Simulation summary

Li2Ta4O11 (R-3c, #167) (start: r²SCAN) was studied in G0W0 from r2SCAN, where its minimum direct gap from r²SCAN-based G₀W₀ equals 5.59 eV and its ΔEg (direct minus fundamental, G0W0 from r²SCAN) equals 0.15 eV.
Within G0W0 from r2SCAN, niningerite (magnesium sulfide) (start: r²SCAN) is found to have a minimum direct gap from r²SCAN-based G₀W₀ of 5.65 eV and a ΔEg (direct minus fundamental, G0W0 from r²SCAN) of 0.89 eV.
Within G0W0 from r2SCAN, La2Sn2O7 (P-1) (start: r²SCAN) is found to have a minimum direct gap from r²SCAN-based G₀W₀ of 4.35 eV and a ΔEg (direct minus fundamental, G0W0 from r²SCAN) of 0.13 eV. When La2Sn2O7 (cubic, Fd-3m) is measured, the optical gap is 3.93 eV (hydrothermal powder, 13 nm crystallites, from absorption edge, UV-vis diffuse reflectance).
Ca6OS5 (C2/m, #12) (start: r²SCAN) was studied in G0W0 from r2SCAN, where its minimum direct gap from r²SCAN-based G₀W₀ equals 5.08 eV and its ΔEg (direct minus fundamental, G0W0 from r²SCAN) equals 0.58 eV.
Within G0W0 from r2SCAN, Cd3BeS4 (I-42m) (start: r²SCAN) is found to have a minimum direct gap from r²SCAN-based G₀W₀ of 3.05 eV and a ΔEg (direct minus fundamental, G0W0 from r²SCAN) of 0.00 eV.
Within G0W0 from r2SCAN, Mg2ZnAs2 (P3m1, #156) (start: r²SCAN) is found to have a minimum direct gap from r²SCAN-based G₀W₀ of 1.63 eV and a ΔEg (direct minus fundamental, G0W0 from r²SCAN) of 0.23 eV.
TaBO4 (I41/amd) (start: r²SCAN) was studied in G0W0 from r2SCAN, where its minimum direct gap from r²SCAN-based G₀W₀ equals 5.69 eV and its ΔEg (direct minus fundamental, G0W0 from r²SCAN) equals 0.06 eV.
Within G0W0 from r2SCAN, defect chalcopyrite CdAl2Te4 (start: r²SCAN) is found to have a minimum direct gap from r²SCAN-based G₀W₀ of 3.08 eV and a ΔEg (direct minus fundamental, G0W0 from r²SCAN) of 0.00 eV.
Cd3Nb6O11 (P-3m1, #164) (start: r²SCAN) was studied in G0W0 from r2SCAN, where its minimum direct gap from r²SCAN-based G₀W₀ equals 1.41 eV and its ΔEg (direct minus fundamental, G0W0 from r²SCAN) equals 0.39 eV.
chalcopyrite CdGeP2 (I-42d) (start: r²SCAN) was studied in G0W0 from r2SCAN, where its minimum direct gap from r²SCAN-based G₀W₀ equals 1.86 eV and its ΔEg (direct minus fundamental, G0W0 from r²SCAN) equals 0.00 eV. In the lab, it shows a band gap of 1.8 eV (0 K).
rutile GeO2 (P42/mnm) (start: r²SCAN) was studied in G0W0 from r2SCAN, where its minimum direct gap from r²SCAN-based G₀W₀ equals 4.40 eV and its ΔEg (direct minus fundamental, G0W0 from r²SCAN) equals 0.00 eV. When GeO2 (P42/mnm) is measured, the optical gap is 5.35 eV (rutile, direct-allowed transition).
In2AlN3 (Cmc2_1, #36) (start: r²SCAN) was studied in G0W0 from r2SCAN, where its minimum direct gap from r²SCAN-based G₀W₀ equals 2.25 eV and its ΔEg (direct minus fundamental, G0W0 from r²SCAN) equals 0.00 eV.
chalcopyrite cadmium silicon arsenide (start: r²SCAN) was studied in G0W0 from r2SCAN, where its minimum direct gap from r²SCAN-based G₀W₀ equals 1.57 eV and its ΔEg (direct minus fundamental, G0W0 from r²SCAN) equals 0.00 eV. When CdSiAs2 (I-42d) is measured, the band gap is 1.6 eV.
Within G0W0 from r2SCAN, Sr5P8 (C2/m) (start: r²SCAN) is found to have a minimum direct gap from r²SCAN-based G₀W₀ of 2.17 eV and a ΔEg (direct minus fundamental, G0W0 from r²SCAN) of 0.07 eV.
Within G0W0 from r2SCAN, BeZnGe2As4 (I-4) (start: r²SCAN) is found to have a minimum direct gap from r²SCAN-based G₀W₀ of 1.70 eV and a ΔEg (direct minus fundamental, G0W0 from r²SCAN) of 0.24 eV.
Within G0W0 from r2SCAN, HfH2Te (R3m, #160) (start: r²SCAN) is found to have a minimum direct gap from r²SCAN-based G₀W₀ of 1.44 eV and a ΔEg (direct minus fundamental, G0W0 from r²SCAN) of 0.47 eV.
Within G0W0 from r2SCAN, Dy2CF2 (P-3m1) (start: r²SCAN) (remark: 4f levels left out) is found to have a minimum direct gap from r²SCAN-based G₀W₀ of 2.31 eV and a ΔEg (direct minus fundamental, G0W0 from r²SCAN) of 0.12 eV.
Within G0W0 from r2SCAN, Rb2Na2TiO4 (I-42m, #121) (start: r²SCAN) is found to have a minimum direct gap from r²SCAN-based G₀W₀ of 5.60 eV and a ΔEg (direct minus fundamental, G0W0 from r²SCAN) of 0.05 eV.
wurtzite lithium chloride (start: r²SCAN) was studied in G0W0 from r2SCAN, where its minimum direct gap from r²SCAN-based G₀W₀ equals 9.38 eV and its ΔEg (direct minus fundamental, G0W0 from r²SCAN) equals 0.00 eV. Experimentally, LiCl (Fm-3m) has a band gap of 9.5 eV (approximate, exciton absorption not clearly separated, optical absorption).
Nd4O4Se3 (Amm2, #38) (start: r²SCAN) was studied in G0W0 from r2SCAN (remark: 4f levels left out), where its minimum direct gap from r²SCAN-based G₀W₀ equals 2.60 eV and its ΔEg (direct minus fundamental, G0W0 from r²SCAN) equals 0.10 eV. Measurements on Nd4O4Se3 (Amm2) find an optical gap of 1.9 eV (roughly, at an unstated temperature, by diffuse reflectance).
Within G0W0 from r2SCAN, Ca2MoO5 (C2) (start: r²SCAN) is found to have a minimum direct gap from r²SCAN-based G₀W₀ of 5.32 eV and a ΔEg (direct minus fundamental, G0W0 from r²SCAN) of 0.00 eV.
SrTa6O16 (Amm2, #38) (start: r²SCAN) was studied in G0W0 from r2SCAN, where its minimum direct gap from r²SCAN-based G₀W₀ equals 4.85 eV and its ΔEg (direct minus fundamental, G0W0 from r²SCAN) equals 0.66 eV.
Bi3InS6 (R3m) (start: r²SCAN) was studied in G0W0 from r2SCAN, where its minimum direct gap from r²SCAN-based G₀W₀ equals 1.53 eV and its ΔEg (direct minus fundamental, G0W0 from r²SCAN) equals 0.00 eV.
sodium trihydroxozincate (NaZn(OH)3) (P4_2bc, #106) (start: r²SCAN) was studied in G0W0 from r2SCAN, where its minimum direct gap from r²SCAN-based G₀W₀ equals 6.81 eV and its ΔEg (direct minus fundamental, G0W0 from r²SCAN) equals 0.08 eV.
Within G0W0 from r2SCAN, GaSiO3 (P-31m, #162) (start: r²SCAN) is found to have a minimum direct gap from r²SCAN-based G₀W₀ of 6.68 eV and a ΔEg (direct minus fundamental, G0W0 from r²SCAN) of 0.00 eV.
Within G0W0 from r2SCAN, wolframite indium tantalate (P2/c, #13) (start: r²SCAN) is found to have a minimum direct gap from r²SCAN-based G₀W₀ of 5.91 eV and a ΔEg (direct minus fundamental, G0W0 from r²SCAN) of 0.21 eV.
Within G0W0 from r2SCAN, rhombohedral antimony selenide (start: r²SCAN) is found to have a minimum direct gap from r²SCAN-based G₀W₀ of 0.40 eV and a ΔEg (direct minus fundamental, G0W0 from r²SCAN) of 0.00 eV. Measurements on Sb2Se3 (Pnma) find a smallest direct gap of 1.22 eV.
Within G0W0 from r2SCAN, Ca7SiN6 (Pbcn, #60) (start: r²SCAN) is found to have a minimum direct gap from r²SCAN-based G₀W₀ of 3.15 eV and a ΔEg (direct minus fundamental, G0W0 from r²SCAN) of 0.00 eV.
ordered Mg0.5Zn0.5SiP2 (I-4, #82) (start: r²SCAN) was studied in G0W0 from r2SCAN, where its minimum direct gap from r²SCAN-based G₀W₀ equals 2.20 eV and its ΔEg (direct minus fundamental, G0W0 from r²SCAN) equals 0.00 eV.
Ge2TeS2 (Cc, #9) (start: r²SCAN) was studied in G0W0 from r2SCAN, where its minimum direct gap from r²SCAN-based G₀W₀ equals 2.59 eV and its ΔEg (direct minus fundamental, G0W0 from r²SCAN) equals 0.31 eV.
Within G0W0 from r2SCAN, Sr2TmBiO6 (P2_1/c, #14) (start: r²SCAN) (remark: 4f levels left out) is found to have a minimum direct gap from r²SCAN-based G₀W₀ of 4.77 eV and a ΔEg (direct minus fundamental, G0W0 from r²SCAN) of 0.17 eV.
CdSc2Se4 (Fd-3m) (start: r²SCAN) was studied in G0W0 from r2SCAN, where its minimum direct gap from r²SCAN-based G₀W₀ equals 1.85 eV and its ΔEg (direct minus fundamental, G0W0 from r²SCAN) equals 0.00 eV.